1. tetragonal La4GeP (P4/mmm, no. 123): PBEsol V/N 29 Å³ per atom
2. rhombohedral Pb4CdSTe4 (R-3m, no. 166): PET-OMat-S (machine-learned potential) softest optical mode frequency at q = 0 (negative if unstable) 22.87 cm-1
3. SrBiO3 (R-3): PBEsol theoretical band gap Eg 0.6 eV
4. tetragonal Ni-Cu-Al compound NiCuAl2 (P4/mmm, no. 123), at the lattice parameters of NiPtAl2: PET-OMat-S (machine-learned potential) (remark: without LO-TO splitting) maximum zone-center phonon frequency (no LO-TO splitting) 307 cm-1
5. trigonal cadmium zinc telluride Cd7ZnTe8 (P3m1, no. 156): PBEsol (remark: doubtful) average ε∞ 8.730, isotropic average of the lattice thermal conductivity tensor at 300 K 3.669 W/mK, lattice thermal conductivity perpendicular to the c axis at 300 K 3.716 W/mK, c-axis phonon thermal conductivity κph at T = 300 K 3.575 W/mK, Tr(κL)/3 at 300 K with zero isotopic mass variance 3.713 W/mK, static refractive index n(0) averaged over directions 2.955
6. PdIn (P63/mmc): rSCAN V/N 20 Å³ per atom
7. Al4SiC4 (P63mc), +3% uniaxial strain along [1-100], other dimensions held: r2SCAN strain energy 11.33 meV atom⁻¹, uniaxial stress (tension positive) 10.47 GPa
8. tetragonal silver gallium telluride (P-4m2, no. 115): r2SCAN compression modulus 47 GPa; vs experiment: AgGaTe2 (I-42d): bulk modulus 41.2 GPa (by x-ray diffraction under pressure, on a powder)
9. orthorhombic Ru-Cu-Al compound Ru2CuAl3 (Cmmm, no. 65): OFR2 V/N 13 Å³ per atom
10. tetragonal Hf-Ir compound Hf2Ir (I4/mmm, no. 139): r2SCAN formation energy -0.7 eV atom⁻¹
11. HgAs2S4 (C2/m): HSE06 theoretical density 4.658 g/cc, mean nearest-neighbour distance 2.287 Å, a 14.75 Å, lattice parameter b 3.729 Å, unit cell dimension c 14.13 Å, interaxial angle β in the conventional cell 118.6 degrees
12. Al4NPAs2 (P-42m), +1% biaxial strain in the (001) plane: PET-MAD-S 1.6 (machine-learned potential) softest optical mode frequency at q = 0 (negative if unstable) 123.1 cm-1
13. PtZnC4N4 (P42/mcm): r2SCAN+rVV10 V/N 19 Å³ per atom
14. tetragonal MgIn2GeN4 (I-42m, no. 121): PBEsol reciprocal of the direction-averaged inverse hole effective mass 0.271 mₑ, Hill-averaged shear modulus GH 65.22 GPa, Young's modulus (Voigt–Reuss–Hill average) 169.9 GPa, single-crystal elastic constant C11 202.9 GPa, single-crystal elastic constant C12 110.2 GPa
15. NbAl (P-6m2): r2SCAN electronic density of states near the Fermi level (within about 0.2 eV) 0.591 states/eV per atom, ⟨vF⟩ 5.249 10⁵ m/s, Hill-averaged shear modulus GH 63.97 GPa, Young's modulus (Voigt–Reuss–Hill average) 167.7 GPa, single-crystal elastic constant C11 216.1 GPa, single-crystal elastic constant C12 146.6 GPa
16. TaPd3 (Pmmn): HSE06 compression modulus 225 GPa
17. tetragonal CdHg4Se2Te3 (I-4m2, no. 119): HISS theoretical lowest direct bandgap 0.448 eV, reciprocal of the direction-averaged inverse hole effective mass 0.095 mₑ
18. hexagonal nickel zinc arsenide Ni4ZnAs3 (P-6m2, no. 187): PBEsol V/N 14 Å³ per atom
19. orthorhombic Zr-Ta-Pd-Zn compound ZrTa2Pd3Zn6 (Imm2, no. 44): HSE06 V/N 16 Å³ per atom
20. Sc4AlGa3 (Cm), at 5 GPa: PBEsol theoretical band gap Eg 0.0 eV
21. monoclinic platinum nickel telluride PtNiTe4 (P2/m, no. 10): vdW-DF-C09 electronic density of states near the Fermi level (within about 0.2 eV) 0.513 states/eV per atom
22. hexagonal hafnium aluminum boride HfAlB4 (P6/mmm, no. 191), periodic 1/1 multilayer: PBEsol ρ(300 K) 11 uOhm cm
23. stannite copper cadmium tin sulfide, uniaxially strained by +2.4% along [100]: r2SCAN unit cell dimension c 10.79 Å, theoretical density 4.744 g/cc, mean nearest-neighbour distance 2.360 Å, distance from cadmium to the closest atom in its first coordination shell 2.550 Å, distance from Cd to its farthest first-shell neighbor 2.550 Å, average strain perpendicular to the loading direction -0.961 %; vs experiment: unstrained Cu2CdSnS4 (stannite, I-42m): a = 5.586, c = 10.834 Å (300 K); unstrained Cu2CdSnS4 (tetragonal, I-42m): density 4.75 g/cm³ (experimental)
24. tetragonal strontium niobium nickel arsenide SrNbNiAs2 (I-4m2, no. 119): r2SCAN electronic density of states near the Fermi level (within about 0.2 eV) 0.736 states/eV per atom
25. orthorhombic Nb-Ti-Mo compound Nb2TiMo3 (Cmm2, no. 35): r2SCAN theoretical density 8.737 g/cc, mean nearest-neighbour distance 2.726 Å, a 3.194 Å, lattice parameter b 4.541 Å, unit cell dimension c 13.67 Å, mean Ti-site bond distance (CN = 14) 2.969 Å
26. trigonal beryllium cadmium zinc telluride Be2CdZnTe4 (P3m1, no. 156): MGGAC average electron effective mass 0.39 mₑ
27. MgSr2Sb2 (P-3m1): PET-OMAD-S (machine-learned potential) V/N 33 Å³ per atom
28. tetragonal Nb-Pd-Al compound NbPd2Al (P4/mmm, no. 123), at p = 6 GPa: HSE06 electronic density of states near the Fermi level (within about 0.2 eV) 0.471 states/eV per atom, ⟨vF⟩ 5.707 10⁵ m/s
29. trigonal strontium iridium oxide SrIr2O6 (P-31m, no. 162), +3.6% [11-20]/[1-100] shear strain: BLYP electronic density of states near the Fermi level (within about 0.2 eV) 0.872 states/eV per atom, spin polarization around the Fermi energy 1.97 %, maximum site-projected spin moment 0.163 μ_B
30. tetragonal Ni-Cu-Zn compound Ni2CuZn4 (I4/mmm, no. 139): HSE06 theoretical band gap Eg 0.0 eV
31. trigonal zinc sulfide (P3m1, no. 156), (10-10) in-plane biaxial strain of +2%, no out-of-plane cell relaxation: Stillinger-Weber (force field) (remark: without LO-TO splitting) maximum zone-center phonon frequency (no LO-TO splitting) 457 cm-1; vs experiment: unstrained ZnS (F-43m): highest zone-centre phonon 277.5 cm⁻¹ (16 K, Raman scattering)
32. trigonal thallium cadmium bismuth chloride TlCdBiCl6 (P312, no. 149): HSE06 softest optical mode frequency at q = 0 (negative if unstable) 30.30 cm-1